Simulation summary

Calculations on Pd7Cu [Fmmm] with HSE12s yield a theoretical VBM–CBM gap of 0.00 eV.

With MGGAC, we obtain for TeAsBr [C2/m] a theoretical VBM–CBM gap of 0.81 eV.

With r²SCAN+D3(BJ), we obtain for alpha-tetrathiafulvalene (C6H4S4) [P21/c] (at 4 GPa) a theoretical VBM–CBM gap of 1.01 eV.

Calculations on NiAg₈ [I4/mmm, tetragonal] (+1.5% biaxial strain parallel to (001)) with HSE12 yield a theoretical VBM–CBM gap of 0.00 eV.

Calculations on Cu₄W₃NbTi₄ [P1̄, triclinic] with DFT-PBEsol yield a theoretical VBM–CBM gap of 0.00 eV.

With SCAN, we obtain for Ni₅IrTaTi [Pmm2, orthorhombic] a theoretical VBM–CBM gap of 0.00 eV.

With DFT-r2SCAN, we obtain for 1T-PdSe2 [P-3m1] (-2.4% uniaxial strain along [0001]) a theoretical VBM–CBM gap of 0.00 eV. When unstrained PdSe2 (Pbca) is measured, the band gap is 0.4 eV (powder, resistivity).

With DFT-HSE06, we obtain for zinc(II) sulfide (ZnS) [P6₃mc, hexagonal] (pressurized to 5 GPa) a theoretical VBM–CBM gap of 3.68 eV. In experiments on ZnS (zincblende, F-43m) at ambient pressure, the band gap is 3.54 eV (300 K, direct).

With rSCAN, we obtain for Cu2ZnGeSe4 [Pmn21] (on the lattice of Cu2ZnSiSe4) a theoretical VBM–CBM gap of 0.31 eV. Experiment gives unstrained Cu2ZnGeSe4 (phase not stated) a band gap of 1.63 eV (direct).

With B3PW91, we obtain for CdMg2ZnS4 [P3m1] (P3m1 order with 10% unlike pairs) a theoretical VBM–CBM gap of 3.08 eV.

Calculations on La₂STeH₂ [P3̄m1, trigonal] (uniaxially strained by +3% along [11̄00]) with WC yield a theoretical VBM–CBM gap of 1.64 eV.

With HSE06+D3(BJ), we obtain for C₅₀H₆₀N₄S₂ [P1̄, triclinic] a theoretical VBM–CBM gap of 1.05 eV.

Calculations on Cu₂PdTe₆ [P3̄1m, trigonal] with PBEsol+DMFT yield a theoretical VBM–CBM gap of 0.00 eV.

Calculations on carbon dioxide (CO₂) [Pbcn, orthorhombic] (pressurized to 4 GPa) with HSE06+D3 yield a theoretical VBM–CBM gap of 8.58 eV.

Calculations on Y₄C₃ [I4̄3d, cubic] (pressurized to 3 GPa) with DFT-HSE06 yield a theoretical VBM–CBM gap of 1.04 eV.

Calculations on WBa₂O₅ [Pnma, orthorhombic] with DFT-HSE06 yield a theoretical VBM–CBM gap of 4.31 eV. Experiment gives it a band gap of 3.9 eV (powder, UV-vis diffuse reflectance).